Compound  Symmetry  System  Functional  Volume per atom [Å3/atom]  observed
alpha-GeTe  -  [1-100] axis strained uniaxially by +0.5%  MACE-MPA-0 (machine-learned potential)  28.6  unstrained GeTe (Fm-3m): volume = 27.27 Å³/atom (diffraction)
ScAuGe  P63mc  +1% uniaxial strain along [11-20]  r2SCAN  18.7  unstrained ScAuGe (P63mc): volume = 18.34 Å³/atom (diffraction)
ordered Zr$_{0.75}$Hf$_{0.25}$N  No. 25  -  r2SCAN  11.9  -
Ti$_{4}$C  No. 221  -  SCAN  15.0  -
ordered Hf$_{0.5}$Zr$_{0.5}$Hg  No. 99  -  r²SCAN+SOC  21.2  -
Mo$_{3}$Rh$_{5}$  No. 38  -  PBEsol  14.0  -
beta-KrF$_{2}$  -  at a pressure of 1.5 GPa  r²SCAN+rVV10  17.9  -
ordered Hg$_{0.25}$Cd$_{0.75}$S$_{0.5}$Se$_{0.5}$  No. 25  -  HSE06  27.3  -
In$_{3}$GaAl$_{3}$As$_{7}$  No. 160  -  r2SCAN  25.2  -
WAs$_{2}$  No. 12  +0.5% (001) biaxial strain  HSE06  16.8  -
CSi$_{7}$  No. 160  -  PBEsol  17.5  -
GaGeP  No. 156  -  PBEsol0  20.7  -